First-principles data

Q: What does DFT-PBEsol give for trigonal Bi3Sb2Te (No. 164)?
A: The mean atomic volume is 32 A^3/atom.

Task: estimate the r²SCAN+rVV10 result for monoclinic Zr2CoSi2 (No. 12) ([010] axis strained uniaxially by -0.8%).
Answer: mean atomic volume 16 A^3/atom

Task: estimate the MACE-MPA-0 (machine-learned potential) result for monoclinic La2AuZnAg2 (No. 8).
Answer: mean atomic volume 25 A^3/atom

In the lab, SiS2 (I-42d) shows a volume of 21.34 Å³/atom (diffraction).
Task: estimate the DFT-PBEsol result for orthorhombic silicon disulfide (No. 43).
Answer: mean atomic volume 25 A^3/atom

Task: estimate the MS0 result for rhombohedral SrLaPSe (No. 160).
Answer: mean atomic volume 30 A^3/atom

Q: What does DFT-HSE06 give for tetragonal PtAg2Cu4 (No. 139)?
A: The mean atomic volume is 16 A^3/atom.

Q: What does PET-OMat-S (machine-learned potential) give for tetragonal ZrPtNiZn (No. 119)?
A: The mean atomic volume is 16 A^3/atom.

Q: What does DFT-PBEsol give for Ca4GaSb (P4/mmm)?
A: The mean atomic volume is 33 A^3/atom.

Task: estimate the r²SCAN+D3(BJ)-ATM result for orthorhombic InAl3PAs3 (No. 25).
Answer: mean atomic volume 23 A^3/atom

Task: estimate the DFT (LDA) result for tetragonal CdAt2 (No. 137).
Answer: mean atomic volume 42 A^3/atom

When unstrained MoTe2 (P63/mmc) is measured, the volume is 24.96 Å³/atom (diffraction).
Task: estimate the rev-vdW-DF2 result for 2H-MoTe2 (P63/mmc) (-0.5% uniaxial strain along [11-20]).
Answer: mean atomic volume 26 A^3/atom

Q: What does PET-MAD-S 1.6 (machine-learned potential) give for TiPd2 (I4/mmm)?
A: The mean atomic volume is 15 A^3/atom.

Task: estimate the DFT-r2SCAN result for monoclinic ScInGa2N4 (No. 8).
Answer: mean atomic volume 11 A^3/atom

Measurements on unstrained Ta2O5 (Pmmm) find a volume of 12.73 Å³/atom (diffraction).
Task: estimate the DFT-PBEsol result for orthorhombic tantalum pentoxide (No. 59) ([010] axis strained uniaxially by +1.5%).
Answer: mean atomic volume 14 A^3/atom

Q: What does DFT (LDA) give for cubic ZrAuIn (No. 216)?
A: The mean atomic volume is 21 A^3/atom.

Task: estimate the DFT-r2SCAN result for orthorhombic GaAlB2Sb4 (No. 25) (biaxially strained by +2% in the (001) plane).
Answer: mean atomic volume 24 A^3/atom

Q: What does DFT-PBEsol give for trigonal YScCu2Ge2 (No. 156)?
A: The mean atomic volume is 17 A^3/atom.

Q: What does DFT-r2SCAN give for Y4MoAl3 (I4/mmm)?
A: The mean atomic volume is 23 A^3/atom.

Task: estimate the r²SCAN+rVV10 result for tetragonal YAlO2S (No. 99).
Answer: mean atomic volume 14 A^3/atom

Task: estimate the DFT-r2SCAN result for rhombohedral ordered Sc0.5In0.5N (No. 166).
Answer: mean atomic volume 12 A^3/atom

Q: What does DFT-HSE06 give for orthorhombic K4SiGeP4 (No. 23)?
A: The mean atomic volume is 28 A^3/atom.

Q: What does optB88-vdW give for triclinic PdSe2Br6 (No. 2)?
A: The mean atomic volume is 28 A^3/atom.

Q: What does CHGNet 0.3.0 (machine-learned potential) give for GaAl3N4 (P3m1) (+0.75% uniaxial strain along [0001])?
A: The mean atomic volume is 11 A^3/atom.

Q: What does MACE-MPA-0+D3(BJ) (machine-learned potential) give for tetragonal ordered Mg0.5Cd0.5Se (No. 115)?
A: The mean atomic volume is 27 A^3/atom.

Task: estimate the PBEsol+D3(BJ) result for tetragonal ordered AlP0.25As0.75 (No. 115) (biaxially strained by +3% in the (001) plane).
Answer: mean atomic volume 22 A^3/atom

Q: What does optB88-vdW give for SnGeSe4 (C2/m) (-0.75% biaxial strain in the (100) plane)?
A: The mean atomic volume is 26 A^3/atom.

Task: estimate the DFT (LDA) result for cubic stannane (No. 217).
Answer: mean atomic volume 14 A^3/atom

Q: What does SevenNet-0 (machine-learned potential) give for orthorhombic cobalt monosilicide (No. 62) ([010] axis strained uniaxially by -0.5%)?
A: The mean atomic volume is 12 A^3/atom.

Task: estimate the rev-vdW-DF2 result for LaYLuF3Br6 (Cm).
Answer: mean atomic volume 29 A^3/atom

Task: estimate the DFT-PBEsol result for tetragonal Mo2IrSi3 (No. 123) (biaxially strained by +1% in the (110) plane).
Answer: mean atomic volume 14 A^3/atom

Task: estimate the PET-OMat-S (machine-learned potential) result for rhombohedral KNaLiAs (No. 160).
Answer: mean atomic volume 29 A^3/atom

Task: estimate the DFT-r2SCAN result for L12 Pt3Al (biaxially strained by -2.4% in the (001) plane).
Answer: mean atomic volume 14 A^3/atom